Simulation summary

When FePd₂PtNi₄ (Pm) is calculated with EAM (force field), the B_0 is 172 GPa. We ran PET-OMat-S (machine-learned potential) on CoInSn (F-43m) and found that its B_0 is 88 GPa. We ran MACE-MPA-0 (machine-learned potential) on Ca₂Pt₂Zn (Immm) and found that its B_0 is 71 GPa. When LuOF (lutetium oxyfluoride) (R3̄m) (in the unit cell of DyOF) is calculated with MACE-MPA-0 (machine-learned potential), the B_0 is 88 GPa. We ran GFN1-xTB (tight binding) on Al₈P₄As₃Sb (P3m1) and found that its B_0 is 69 GPa. When BeCaO2 (I-42d) is calculated with r2SCAN, the B_0 is 138 GPa. We ran PET-OMat-S (machine-learned potential) on Ba₅Mg₆ (P6̄m2) and found that its B_0 is 15 GPa. We ran MACE-MPA-0 (machine-learned potential) on Nb₃Ru₄In (R3̄m) and found that its B_0 is 197 GPa. We ran PET-OMat-S (machine-learned potential) on BaSrMn₄O₆ (C2/m) (remark: doubtful: it relaxed to a cell whose proportions differ from the given one's by over 8%) and found that its B_0 is 47 GPa. When alpha-GaAgO₂ (R3̄m) is calculated with PBEsol, the B_0 is 156 GPa. In the lab, it shows a bulk modulus of 169 GPa (3-layer polytype, powder, synchrotron XRD to 9.7 GPa). When AlIn₂N₂P (Imm2) is calculated with SevenNet-l3i5 (machine-learned potential), the B_0 is 101 GPa. When MoSnPtTe₆ (Cm) is calculated with MACE-MPA-0 (machine-learned potential), the B_0 is 32 GPa. When KPtH₃ (P6₃/mmc) (in the unit cell of KPdH₃) is calculated with PBEsol, the B_0 is 35 GPa. When BiGaCl₆ (R3̄) is calculated with HSE06, the B_0 is 24 GPa. When Cr₄Zn₂CAs (P3̄m1) is calculated with PET-OMat-S (machine-learned potential), the B_0 is 178 GPa. When MnWP2 (P63/mmc) is calculated with SevenNet-0 (machine-learned potential), the B_0 is 179 GPa.